Formula; Space group; System; Functional; Remark; Result; experiment
triclinic Rh2ZrS5; P-1; -; r2SCAN+rVV10; -; net spin moment 0.00 μ_B/atom; -
Sr3(O3)(O2)2; C2; -; r2SCAN; -; average volume per atom 14.5 Å³/atom; -
LaFe4Al8; P1; -; r2SCAN; -; average volume per atom 15.4 Å³/atom; -
monoclinic Mn5PtAs2; P21/c; -; r2SCAN+rVV10; -; average volume per atom 16.2 Å³/atom; -
hexagonal Tl2In2Se3; P-62m; -; HSE06+D3; -; "calculated direct gap Eg^dir 0.70 eV; calculated electronic band gap Eg with SOC included 0.00 eV; crystal density 7.03 g/cc; formation energy ΔEcp relative to the most competing phases 19 meV per atom"; -
cubic AuZn; P213; -; r2SCAN; -; average volume per atom 15.9 Å³/atom; AuZn (Pm-3m): volume 16.23 Å³/atom (diffraction)
B2 PdIn; -; -; r2SCAN; -; average volume per atom 17.5 Å³/atom; -
tetragonal CoAgAs; P4/nmm; -; r2SCAN+rVV10; -; formation energy from the elements 0.03 eV/atom; -
MnGaB; Cmcm; -; r2SCAN; the magnetic order is undecided; net spin moment 0.70 μ_B/atom; -
monoclinic CaAu3BiF2; P21/m; -; r2SCAN; -; formation energy from the elements -1.76 eV/atom; -
VNi8As2; Immm; -; PBEsol; -; average volume per atom 11.5 Å³/atom; -
monoclinic CsLiMgH4; Cm; -; r2SCAN; -; "crystal density 2.63 g/cc; formation energy ΔEcp relative to the most competing phases 35 meV per atom; E_coh 2.24 eV/atom"; -
orthorhombic Ca2La4Ni3N6; Immm; -; r2SCAN; -; average volume per atom 16.6 Å³/atom; -
trigonal VCrAl; P3m1; -; r2SCAN; -; "modulus of elasticity in shear 76 GPa; Young modulus 185 GPa"; -
EuNi3N3; Pmm2; -; r2SCAN; -; formation energy from the elements -0.30 eV/atom; -
tetragonal Pt3Si; I4/mcm; (2 1 1) facet; r2SCAN; -; γ_surf 1.56 J/m2; -
cubic Mn3Si; Pm-3n; (1 1 0) facet; r2SCAN; -; γ_surf 1.64 J/m2; -
rhombohedral NaRu(OH)6; R-3; (10-11) facet, a different cut; r2SCAN+rVV10; may be polar; γ_surf 0.57 J/m2; -
triclinic Li2Mn(CO3)2(O2); P-1; -; r2SCAN+U; -; "highest magnetic moment on any atom 2.62 μ_B; saturation magnetisation μ_0M_s 0.00 T; energy of the lowest non-ferromagnetic order relative to the ferromagnetic state -19 meV per magnetic atom"; -
monoclinic Ag3ScO3; P21/m; -; r2SCAN+rVV10; -; average volume per atom 14.1 Å³/atom; -
rhombohedral MgAl2SiO6; R-3; -; r2SCAN; -; B0 226 GPa; -
Ca2ScSbO6; P21/c; -; AFQMC on the volume (with the RPA's size correction); -; "bulk modulus from auxiliary-field quantum Monte Carlo 167 GPa; AFQMC equilibrium volume 12.13 Å³/atom; AFQMC volume correction -0.3 %"; -
SrLa2NiTe5; P1; -; r2SCAN; the magnetic order is undecided; "highest magnetic moment on any atom 1.09 μ_B; saturation magnetisation μ_0M_s 0.04 T; magnitude of the spin polarization at the Fermi level 49 %"; -
trigonal Sr3MnGe4As2; P-3m1; -; r2SCAN; -; "crystal density 4.79 g/cc; formation energy ΔEcp relative to the most competing phases 101 meV per atom; E_coh 3.65 eV/atom; density of states at the Fermi energy 0.27 per eV per atom"; -